Simulation summary

HfAlNbN3 [P3m1] by PBEsol => average volume per atom 10.2 Å³ per atom
W3Ta7 [C2/m] by PET-MAD-S 1.6 (machine-learned potential) (remark: without LO-TO splitting) => ω_max(Γ) 162 1/cm
Ca2MnS3 [P-3m1], on the lattice of Ca2MgS3 by PBEsol+DMFT => computed bandgap energy 2.69 eV
F [I4/m], at 2 GPa by rev-vdW-DF2 => directionally averaged hole effective mass (harmonic mean) 4.450 m_0
γ-Ni2SiO4, -1% uniaxial strain along [111] by PBEsol => maximum site-projected spin moment 1.553 μ_B, strain energy per atom 0.700 meV atom⁻¹, uniaxial stress (+ tensile, − compressive) -2.248 GPa; vs experiment: unstrained Ni2SiO4 (Pnma): ordered moment 2.08 μB (for Ni, 2 K, neutron powder diffraction)
MgZnO2 [R-3m] by HSE06@PBE => computed Eg (direct) 4.874 eV; vs experiment: MgZnO2 (alloy, P63mc): band gap 4.5 eV (film)
Pt3Ni5 [P4/mmm] by BEEF-vdW => formation energy -0.05 eV atom⁻¹
BaCr2O5 [Pmmn], +4.5% uniaxial strain along [001] by HSE06 => lattice parameter a 3.928 angstrom, cell length b 10.08 angstrom, lattice parameter c 5.878 angstrom, density ρ 4.585 g cm⁻³, mean nearest-neighbour distance 1.854 angstrom, minimum first-shell coordination distance d_min of O 1.667 angstrom
Sr2OsRhO6 [R-3] by CHGNet 0.3.0 (machine-learned potential) => bulk modulus B0 135 GPa
Ir7Sn [Fm-3m] by LAK (remark: doubtful: it includes the strain energy of another functional's geometry) => formation energy 0.02 eV atom⁻¹
SrCa2NP [P4/mmm] by PBEsol+D3(BJ) => average volume per atom 21.2 Å³ per atom
hexagonal GaTe [P63/mmc] by r2SCAN+D3(BJ) => lattice parameter a 4.068 angstrom, lattice parameter c 16.98 angstrom, density ρ 5.386 g cm⁻³, mean nearest-neighbour distance 2.545 angstrom, minimum first-shell coordination distance d_min of Te 2.665 angstrom, longest Te bond length in the first coordination shell 2.665 angstrom; vs experiment: a = 4.06, c = 16.96 Å (GaS type); GaTe (monoclinic, C2/m): density 5.44 g/cm³
TaNbW2 [Fm-3m] by SCAN => density of states within about 0.2 eV of the Fermi energy 0.625 states/eV per atom, mean Fermi velocity ⟨vF⟩ 7.678 10⁵ m/s
Pb2Hf2ZrO8 [C2/m], at 5 GPa by PBEsol => average volume per atom 14.7 Å³ per atom
As4Se2S3 [C2/c] by r2SCAN+D3(BJ) => average volume per atom 25.6 Å³ per atom
Mg2Zn2S3Te [R3m] by SevenNet-l3i5 (machine-learned potential) => bulk modulus B0 51 GPa
BaCaBiF [P4/nmm] by r2SCAN => average volume per atom 30.6 Å³ per atom
MnPd4CuGa2 [P4/mmm] by r2SCAN => net spin moment 0.00 μ_B/atom
Fe3Pt2Ni [P3m1] by PBEsol => net spin moment 1.56 μ_B/atom
InGa3P3Sb [P3m1] by PBEsol => single-crystal elastic constant C44 30.70 GPa, Poisson's ratio (Voigt–Reuss–Hill average) 0.272, Vickers hardness predicted by an empirical model 5.421 GPa, longitudinal wave velocity of the polycrystalline aggregate 4.904 km/s, transverse elastic wave velocity in the polycrystal 2.744 km/s, θD from elastic constants 317.7 K
BaBiO3 [Pm-3m], at 4.5 GPa by PBEsol => lattice parameter a 4.313 angstrom, density ρ 8.163 g cm⁻³, change in cell volume -3.499 %; vs experiment: BaBiO3 (orthorhombic) at ambient pressure: density 7.88 g/cm³
Cr4FeAl5 [P4/mmm] by PBEsol => net spin moment 1.12 μ_B/atom
Li3Ge [Fm-3m] by HSE06 (remark: doubtful: it includes the strain energy of another functional's geometry) => formation energy -0.32 eV atom⁻¹
Hf4Co [Ibam] by vdW-DF-cx (remark: doubtful: it includes the strain energy of another functional's geometry) => formation energy -0.13 eV atom⁻¹
Pb5SnS6 [P2/m], at 4.5 GPa by r2SCAN => longest S bond length in the first coordination shell 2.940 angstrom, change in cell volume -6.544 %
Cd4ZnS5 [I-4m2], -2.4% biaxial strain in the (001) plane, other dimensions held by LDA => computed bandgap energy 1.11 eV
SrPd3Cu2 [P6/mmm] by r2SCAN => density ρ 8.449 g cm⁻³, mean nearest-neighbour distance 2.670 angstrom, lattice parameter a 5.453 angstrom, lattice parameter c 4.075 angstrom, average distance from the Cu site to its 6 nearest neighbors 2.575 angstrom
SnZnSeTe [P6_3mc] by rev-vdW-DF2 => directionally averaged hole effective mass (harmonic mean) 0.237 m_0
VTi2Pt2S10 [P-3m1], on the lattice of VSn2Pt2S10 by r2SCAN+D3(BJ) => maximum site-projected spin moment 1.365 μ_B
CdZn3GeO6 [R3m] by r2SCAN => formation energy -1.41 eV atom⁻¹
Rh3In4 [R-3m] by PET-OMat-S (machine-learned potential) (remark: without LO-TO splitting) => ω_max(Γ) 179 1/cm
Au6In5Bi [R32], +1.5% uniaxial strain along [1-100] by PET-OMAD-S (machine-learned potential) => strain energy per atom 0.378 meV atom⁻¹, uniaxial stress (+ tensile, − compressive) 0.371 GPa